DFT results

At the DFT (PBEsol) level, orthorhombic lead hafnium titanium oxide Pb3HfTi2O9 (space group Pmm2) shows a volume of 13 Å3/atom.
Experiment gives unstrained Ge (Fd-3m) a volume of 22.63 Å³/atom (diffraction). At the GFN1-xTB (tight binding) level, hexagonal-diamond germanium (space group P63/mmc) ((0001) plane strained biaxially by -2.4%) shows a volume of 24 Å3/atom.
According to PBE+D3(BJ), CuAu-ordered GaInSb2 has a volume of 32 Å3/atom.
At the MACE-MPA-0 (machine-learned potential) level, trigonal magnesium zinc oxide MgZn4O5 (space group P3m1) ((0001) plane strained biaxially by -0.5%) shows a volume of 12 Å3/atom.
At the PET-OMAD-S (machine-learned potential) level, rhombohedral lithium silver chloride Li4AgCl5 (space group R-3m) (ε_[11-20] = +2%, uniaxial) shows a volume of 17 Å3/atom.
At the PET-MAD-S 1.6 (machine-learned potential) level, monoclinic GeSiO4 (space group Cm) ((100) plane strained biaxially by -2%) shows a volume of 18 Å3/atom.
At the r2SCAN meta-GGA level, trigonal In3GaAs2Sb2 (space group P3m1) shows a volume of 30 Å3/atom.
According to DFT (PBE), orthorhombic HfGe3O8 (space group Immm) has a volume of 11 Å3/atom.
At the DFT (PBEsol) level, cubic CaAl2S4 (calcium thioaluminate) (space group Fd-3m) shows a volume of 21 Å3/atom.
At the DFT (PBEsol) level, BaPdAgIn2 (space group I4mm) shows a volume of 25 Å3/atom.
In the lab, HgS (F-43m) shows a volume of 25.05 Å³/atom (diffraction). At the SevenNet-0+D3(BJ) (machine-learned potential) level, hexagonal HgS (mercuric sulfide) (space group P63mc) shows a volume of 26 Å3/atom.
According to MACE-MPA-0 (machine-learned potential), cubic intermetallic Al3In (space group Pm-3m) has a volume of 19 Å3/atom.
According to DFT (PBEsol), tetragonal cerium nickel germanide CeNi2Ge2 (space group I4/mmm) has a volume of 16 Å3/atom.
Experimentally, CuAl (C2/m) has a volume of 14.03 Å³/atom (diffraction). At the MACE-MPA-0 (machine-learned potential) level, cubic intermetallic CuAl (space group Fd-3m) shows a volume of 14 Å3/atom.
At the SevenNet-l3i5+D3(BJ) (machine-learned potential) level, trigonal MoSSe (space group P-3m1) shows a volume of 18 Å3/atom.
At the PBE+D3(BJ) level, 1T-hafnium diselenide shows a volume of 24 Å3/atom.
According to DFT-LDA, rhombohedral Au2ClBr (space group R-3m) has a volume of 20 Å3/atom.
At the DFT (PBE) level, monoclinic AlScB2N4 (space group Pm) shows a volume of 10 Å3/atom.
At the PET-OMat-S (machine-learned potential) level, WSnS2Te2 (space group Imm2) (+0.5% biaxial strain in the (100) plane) shows a volume of 30 Å3/atom.
At the PBE+D3(BJ) level, Sb10S3 (space group R-3m) shows a volume of 27 Å3/atom.
According to DFT (PBEsol), tetragonal tungsten molybdenum oxide WMoO6 (space group P4/nmm) ((110) plane strained biaxially by -0.5%) has a volume of 14 Å3/atom.
According to DFT (PBE), Ge7Sn (space group P3m1) (-1.5% biaxial strain in the (0001) plane) has a volume of 25 Å3/atom.
According to MACE-MPA-0 (machine-learned potential), TiSn3O8 (space group Fmm2) (at 3 GPa) has a volume of 27 Å3/atom.
According to DFT (PBE), TiMo2C3 (space group P-6m2) (+4.5% biaxial strain in the (0001) plane) has a volume of 11 Å3/atom.
At the DFT (PBEsol) level, SrBaRhO4 (space group I4mm) (+1.2% biaxial strain in the (001) plane) shows a volume of 14 Å3/atom.
At the GFN1-xTB (tight binding) level, GeSi3C6 (space group R3m) (at 4 GPa) shows a volume of 10 Å3/atom.
According to GFN1-xTB (tight binding), orthorhombic indium gallium aluminum nitride In2GaAlN4 (space group Aem2) has a volume of 15 Å3/atom.
At the PET-OMat-S (machine-learned potential) level, Ti2NbCo2Al3 (space group Pmm2) (-1.2% uniaxial strain along [100]) shows a volume of 15 Å3/atom.
At the r2SCAN meta-GGA level, rhombohedral Ni3RuGeSi3 (space group R3) shows a volume of 12 Å3/atom.
At the DFT (PBEsol) level, monoclinic yttrium scandium indium nitride YScIn4N6 (space group Cm) shows a volume of 16 Å3/atom.
According to DFT (PBE), orthorhombic hafnium nickel silicide HfNiSi2 (space group Pmma) has a volume of 15 Å3/atom.
According to MACE-MPA-0 (machine-learned potential), SrPbTi2O6 (space group Imm2) (+1.5% uniaxial strain along [001]) has a volume of 13 Å3/atom.